Crystal; Symmetry; Case; Functional; Remark; Result; experiment
dinickel germanide; P63/mmc; under biaxial strain of +1% in the (0001) plane; MS-PBEl; -; volume per atom 12 Å^3/atom; -
Ti3VW2Rh3Ga3; Imm2; -; MACE-MPA-0 (machine-learned potential); not the ground state; ΔH_f -0.3 eV per atom; -
Hf2PtPd; Amm2; -; MACE-MPA-0 (machine-learned potential); -; bulk elastic modulus 156 GPa; -
Sc2In3N5; Imm2; -; DFT (LDA); -; theoretical E_g^dir 1.137 eV; -
As3GaN4; P3m1; -; DFT-r2SCAN; without LO-TO splitting; ω_max(Γ) 604 cm^-1; -
Sc2Hf2O7; Fd-3m; -; DFT-HSE06; -; average electron effective mass 0.66 mₑ; -
Ba2AuP; R3m; -; DFT (LDA); doubtful: it includes the strain energy of another functional's geometry; total-energy difference E − E_Fm-3m 93.42 meV/atom; -
Ag2YGaSe4; I-4; -; DFT-PBEsol; -; bulk elastic modulus 55 GPa; -
SbTe2Se3; Pm; -; DFT (LDA); doubtful: it includes the strain energy of another functional's geometry; formation energy referenced to the P2/m phases of SbTe5 and SbSe5 -29.40 meV/atom; -
BeZnSe2; I-42d; -; DFT-PBEsol; -; theoretical E_g^dir 2.520 eV; -
bismuth antimonate; I41/a; -; DD-r²SCANH; -; theoretical bandgap 4.3 eV; -
CuGaSe2; P63/mmc; -; SevenNet-l3i5 (machine-learned potential); -; volume per atom 23 Å^3/atom; CuGaSe2 (I-42d): volume 21.76 Å³/atom (293 K, diffraction)
BaHfBi2; R-3m; under biaxial strain of +1% in the (0001) plane; r²SCAN+SOC; -; volume per atom 34 Å^3/atom; -
ZrPdAuZn; F-43m; -; HSEsol; -; "average DOS within approximately ±0.2 eV of the Fermi level 0.511 states/eV per atom; mean magnitude of the group velocity on the Fermi surface 6.043 10⁵ m/s"; -
CdHg3Te4; I-42m; under 1 GPa; CHGNet 0.3.0 (machine-learned potential); -; volume per atom 36 Å^3/atom; -
Zr3Ti3Zn2Si; P-62m; -; WC; -; volume per atom 18 Å^3/atom; -
Ba3Ga2O6; I4/mmm; -; SevenNet-0 (machine-learned potential); -; "G_Hill 42.63 GPa; VRH-averaged elastic modulus E 111.6 GPa; elastic modulus C11 134.3 GPa; elastic modulus C12 101.6 GPa; elastic modulus C13 59.08 GPa; elastic modulus C33 170.8 GPa"; -
Zr3Pt3GeSi2; Imm2; -; DFT-HSE06; -; ΔH_f -1.2 eV per atom; -
SrCaMo2O8; I-4; -; SG4; -; volume per atom 14 Å^3/atom; -
η-AuSn4; Ccce; uniaxially strained by +1.6% along [001]; DFT-PBEsol; -; theoretical bandgap 0.0 eV; -
Ra2LuBiO6; Fm-3m; -; DFT-r2SCAN; doubtful; hole effective mass (harmonic mean over directions) 1.070 mₑ; -
CsCaSb; P4/nmm; -; DFT-r2SCAN; without LO-TO splitting; ω_max(Γ) 195 cm^-1; -
clausthalite (lead selenide); -; under biaxial strain of +1% in the (110) plane; r²SCAN+rVV10; without LO-TO splitting; ω_max(Γ) 46 cm^-1; unstrained PbSe (Fm-3m): zone-centre TO phonon 44 cm⁻¹ (300 K)
tetragonal rutile tin dioxide; -; -; DFT-r2SCAN; -; "lowest ω_opt(Γ) (< 0 if imaginary) 118.4 cm^-1; Tr(κ_L)/3 at 300 K 46.96 W/mK; 300 K lattice thermal conductivity (LTC) transverse to the c axis 39.28 W/mK; lattice contribution to the c-axis thermal conductivity at 300 K 62.32 W/mK; isotopically pure lattice thermal conductivity κ_pure at 300 K, averaged over x, y and z 49.79 W/mK"; thermal conductivity 0.311 W/(cm K) (ceramic, 315 K, 98 wt% SnO2, bulk density 6.5 g/cm3), thermal conductivity 55 W/(m K) (rutile, in the basal plane), thermal conductivity 51.4 W/(m K) (tetragonal, single crystal, along c, 298 K, laser flash)
RbHI2; C2/c; constrained to the CsHI2 lattice; DFT-HSE06; -; theoretical E_g^dir 4.899 eV; -
Ag2HgSiTe4; I-42m; -; HSE12; -; hole effective mass (harmonic mean over directions) 0.209 mₑ; -
MgGeAsP; I212121; -; DFT (LDA); -; "hole effective mass (harmonic mean over directions) 0.210 mₑ; G_Hill 28.70 GPa; VRH-averaged elastic modulus E 75.17 GPa; maximum phonon frequency at Γ (simulation cell) 370.6 cm^-1; formation energy referenced to the I-42d phases of MgGeP2 and MgGeAs2 3.974 meV/atom; polycrystalline Poisson's ratio ν (Hill average) 0.309"; -
Zr2ScAl9; P-3m1; -; DFT-r2SCAN; -; volume per atom 17 Å^3/atom; -
In4BNP4; Cm; -; DFT-PBEsol; -; volume per atom 20 Å^3/atom; -
Co2FeSi; Fm-3m; uniaxially strained by -1.2% along [001]; DFT-HSE06; -; "average DOS within approximately ±0.2 eV of the Fermi level 0.115 states/eV per atom; spin polarization near E_F 100 %; maximum local spin moment 3.310 Bohr magnetons; strain energy 1.351 meV/atom; uniaxial stress (+ tensile, − compressive) -3.245 GPa"; unstrained Co2FeSi (L2_1 full Heusler, Fm-3m): ordered moment 2.6 μB (for Fe, 300 K, XMCD at L2)
scandium aluminate; R32; -; DFT-r2SCAN; -; ΔH_f -3.5 eV per atom; -
MgZnSe2; P-4m2; m/n superlattice, m = 4, n = 4; DFT-HSE06; -; theoretical bandgap 2.8 eV; -